[SG4] tetragonal Ga₅PtRu₄ (P4/mmm): volume = 13.6 Å^3/atom
[HSE12s] tetragonal ordered Fe₃Ga₀.₅In₀.₅ (P4/mmm) (remark: doubtful: it relaxed to a cell whose proportions differ from the given one's by over 8%): volume = 14.4 Å^3/atom
[r²SCAN+rVV10] monoclinic CdKLiS₂ (C2/m): volume = 24.4 Å^3/atom
[mBEEF] V2O (P-3m1): volume = 10.4 Å^3/atom
[r²SCAN+D4] triclinic C₆H₁₄N₄O₄S₂ (P-1), at 2 GPa: volume = 8.8 Å^3/atom [measured: C6H14N4O4S2 (P-1) at ambient pressure: volume 10.85 Å³/atom (300 K, diffraction)]
[PBEsol] CdCu7O8 (P3m1): volume = 11.6 Å^3/atom
[HSE06] rhombohedral Ca₄GeNi₄Si₃ (R3), +3% biaxial strain in the (0001) plane: volume = 19.9 Å^3/atom
[vdW-DF3-opt1] AuPbSeF (P4/nmm): volume = 19.6 Å^3/atom
[MACE-MPA-0 (machine-learned potential)] HfZrCuNiSn4 (Pmm2): volume = 19.8 Å^3/atom
[HSE06+D3] orthorhombic CS₂ (Cmce), +3% biaxial strain in the (010) plane: volume = 30.4 Å^3/atom
[PBEsol] trigonal Au₂Ba₃Hg₂Sb₄ (P-3m1): volume = 30.6 Å^3/atom
[PET-OMat-S (machine-learned potential)] TaNbPd (P4/nmm), -3% biaxial strain in the (001) plane: volume = 16.9 Å^3/atom
[HSE06] orthorhombic Sb₂SiZn (Pna2₁): volume = 27.6 Å^3/atom
[r²SCAN+D3(BJ)] C7Cl5N (Pc): volume = 18.2 Å^3/atom
[non-SCC DFTB (tight binding)] SiO2 (Fd-3m): volume = 16.2 Å^3/atom [measured: volume 15.04 Å³/atom (diffraction)]
[LDA] AlB2-type B₂Mo, +0.5% uniaxial strain along [1-100]: volume = 8.5 Å^3/atom [measured: unstrained B2Mo (P6/mmm): volume 8.14 Å³/atom (diffraction)]
[PBEsol] tetragonal O₁₀Sn₃Sr₄ (I4/mmm), +1.6% biaxial strain in the (100) plane: volume = 14.3 Å^3/atom
[r²SCAN] orthorhombic Co₅MoPtTa (Amm2) (remark: doubtful): volume = 12.4 Å^3/atom
[MACE-MPA-0 (machine-learned potential)] monoclinic CdHgMg₂SeTe₃ (Pm): volume = 34.0 Å^3/atom
[PBEsol] orthorhombic AgKO₂ (Pmmm): volume = 15.6 Å^3/atom
[SCAN] hexagonal AuO₂Y (P6₃/mmc), -1.5% uniaxial strain along [11-20]: volume = 16.3 Å^3/atom
[PET-OMat-S (machine-learned potential)] monoclinic Ba₅S₆Sn (C2/m), -1.5% biaxial strain in the (100) plane: volume = 31.7 Å^3/atom
[optPBE-vdW] cubic Ag₃NO₄ (P-43m): volume = 13.6 Å^3/atom
[PBEsol] rhombohedral Ta₅Ti₂ (R-3m): volume = 17.3 Å^3/atom
[r²SCAN] Cd2CuC10N4O8H14Cl4 (P-1): volume = 12.5 Å^3/atom [measured: volume 12.39 Å³/atom (190 K, diffraction)]
[PBEsol] SrYLuF8 (C2): volume = 12.8 Å^3/atom
[optPBE-vdW] rhombohedral Mg₃Pt₂Sn₂ (R-3m): volume = 20.1 Å^3/atom
[LDA] Ba2Cu2PAs (P-6m2): volume = 22.7 Å^3/atom
[PBEsol] triclinic Au₅LaS₄ (P-1): volume = 22.1 Å^3/atom
[SOGGA] SrP6 (Fddd), at 2 GPa: volume = 18.5 Å^3/atom
[CHGNet 0.3.0 (machine-learned potential)] tetragonal C₂OZr₆ (P4₂/mnm): volume = 16.9 Å^3/atom
[HSE06] Sc5SeO4 (R-3m): volume = 12.5 Å^3/atom